When the CaCu2Si(11-20) surface in R-3m (8.1 Å thick) is calculated with LDA, the electron work function is 4.11 eV. We ran PBEsol on the Heusler MnFe2Al(110) surface in Fm-3m (6.0 Å thick) (remark: not the ground state) and found that its surface formation energy is 2.94 J/m². We ran rVV10 on VSb3Se8 in R-3m and found that its V/N is 26.6 A^3/atom. We ran HSE06 on a N-for-O substitution (N_{O}) (next to 2 Cu) in Ba2CuO3 in Immm (1 out of 15) and found that its electronic DOS in a window of about ±0.4 eV centered on the Fermi energy is 0.010 states/eV per atom. We ran MACE-MPA-0 (machine-learned potential) on Zr4WZn3 in P4/mmm and found that its frequency of the lowest Γ-point optical mode (negative values denote imaginary frequencies) is 66.53 cm-1. When a neutral Mg-on-Fe antisite defect (Mg_{Fe}) in Mg2FeGa3 in P63/mmc (36-atom supercell) is calculated with r2SCAN, the electronic DOS in a window of about ±0.4 eV centered on the Fermi energy is 0.353 states/eV per atom, the degree of spin polarisation around EF is -30.89 %, the total spin moment ms of the cell is 9.914 μ_B and the maximum local spin moment is 2.355 μ_B. When the Ca2Pd6As3(10-10) surface in P-62m (12.6 Å thick) is calculated with PBEsol, the electron work function is 3.86 eV. We ran MACE-MPA-0 (machine-learned potential) on a neutral vacancy on the Fe sublattice (V_{Fe}) in ZrFeCo4 in F-43m (24-site supercell, all Δμ = 0 relative to the elemental phases) and found that its formation enthalpy is 1.64 eV. We ran HSE06 on Zn5In2Te6Se2 in Cm and found that its formation energy per atom is -0.60 eV per atom. When theta-alumina is calculated with r2SCAN, the unit cell dimension a is 11.80 angstrom, the b-axis length is 2.909 angstrom, the c lattice constant is 5.619 angstrom, the theoretical density is 3.621 g/cm3, the average distance from each atom to its closest neighbor is 1.785 angstrom and the conventional unit cell angle β is 104.1 degrees. In the lab, it shows a = 11.86, c = 5.63 Å (powder, X-ray diffraction, on the paper's own axes) and a density of 3.69 g/cm³ (θ). When the (001) surface of Rh4Co in C2/m (11.2 Å film) is calculated with r2SCAN, the electron work function is 4.85 eV. We ran LDA on Pb substituting for Al in CrAlF6 in R-3 (1 in 4) and found that its total spin moment ms of the cell is 11 μ_B and its maximum local spin moment is 2.927 μ_B.